Simulation summary

| Compound | Symmetry | System | Functional | Remark | Result | expt. |
|---|---|---|---|---|---|---|
| BiTe₂Br₄ | #2 | isolated sheet, N = 2 layers | r²SCAN+rVV10 | - | ionization energy 6.73 eV | - |
| VMo4Si3 | I4/mcm | (101) surface, 4.3 Å film | GGA-PBEsol | - | N(E) within ~0.2 eV of E_F 0.678 states/eV per atom | - |
| LiNbO3-type TiMgO₃ | #161 | (112̄0) surface plane, thickness t = 10.1 Å | DFT-LDA | - | E_vac − E_CBM 4.42 eV | - |
| BaCF | #12 | As-on-C substitution (AsC), 1/8 substitution | DD-RSH-CAM | doubtful | theoretical largest gap near E_F 2.296 eV | - |
| Al₃Ru₆TaTi₂ | #164 | - | PET-OMat-S (machine-learned potential) | - | Voigt–Reuss–Hill shear modulus 95.01 GPa; VRH Young's modulus 247.9 GPa; C11 339.4 GPa; C12 148.7 GPa; C13 147.0 GPa; C33 342.3 GPa | - |
| FeB-type HfSi | - | (001) surface plane, thickness t = 10.4 Å | r²SCAN | - | E_surf 2.50 J/m2 | - |
| GaAuS₂ | #166 | O-on-S substitution (OS), 1/14 substitution | r²SCAN+rVV10 | - | ΔE_sub -0.84 eV | - |
| GaNiPt₂ | #123 | Sn-on-Ga substitution (SnGa), 1/8 substitution | GGA-PBEsol | - | ΔE_sub 0.38 eV | - |
| La2PdNi3Ga4 | P-4m2 | neutral Ni-on-La antisite, 30-atom cell, from the pure elements | r²SCAN | - | defect formation enthalpy ΔH_f 3.79 eV | - |
| PdNiIn3 | P-3m1 | (11-20) surface, 8.9 Å film | GGA-PBEsol | - | E_surf 1.02 J/m2 | - |
| Al₄CuRuW₂ | #25 | neutral Cu on the W site (CuW) (14-fold site), cell size N_atoms = 32 | r²SCAN | - | average outward relaxation of the first-neighbor shell around the defect -0.007 Å; maximum host-atom displacement 0.103 Å | - |
| BaMgAg | Pnma | Li substituting for Mg, 1 in 8 | HSE | - | ΔE_sub 0.07 eV | - |
| ZnCdO₂ | #33 | (010) surface plane, thickness t = 13.7 Å | HSE | - | ⟨d_NN⟩ 1.996 Å; extent of the slab's atomic coordinates along the surface normal 12.24 Å; shortest interatomic distance 1.863 Å | - |
| SnSe₃ | #11 | (100) surface plane, thickness t = 5.6 Å | MS1 | - | E_vac − E_CBM 4.28 eV | - |
| NbCuK₂Se₄ | #70 | - | PET-OMAD-S+D3(BJ) (machine-learned potential) | - | formation energy per atom -0.85 eV atom⁻¹ | - |
| AlMoWTi | #216 | - | EAM (force field) | - | bulk modulus 161 GPa | - |
| MnMoTa₂ | #123 | (110) surface plane, thickness t = 11.0 Å | GGA-PBEsol | - | WF 4.64 eV | - |
| Si5C7 | Pm | Sn substituting for Si (site 5 of 5), 1 in 20 | r²SCAN+D3(BJ) | - | ΔE_sub 3.56 eV | - |
| SrAg2S2 | P-3m1 | Pb substituting for Sr, 1 in 9 | vdW-DF3-opt2 | - | ΔE_sub 3.54 eV | - |
| Sn₂Se₃ | #62 | - | DFT-LDA | doubtful: the gap is so narrow that the bands may be inverted | direction-averaged hole mass m_h (harmonic mean) 0.562 mₑ | - |
| ZnY₅Mg₄ | #123 | (101) surface plane, thickness t = 10.8 Å | DFT-LDA | doubtful: it includes the strain energy of another functional's geometry | E_surf 1.17 J/m2 | - |
| Mg5Pt2 | C2/c | (001) surface, 3.7 Å film | HISS | doubtful | N(E) within ~0.2 eV of E_F 0.388 states/eV per atom | - |
| CuFrAs | #12 | (010) surface plane, thickness t = 6.2 Å | HSE | - | theoretical minimum direct band gap 0.504 eV | - |
| A15 Mo | - | (001) surface plane, thickness t = 5.6 Å | DFT-LDA | - | theoretical band-gap energy 0.00 eV | bulk Mo (Im-3m): band gap = 0 eV (a metal, no gap) |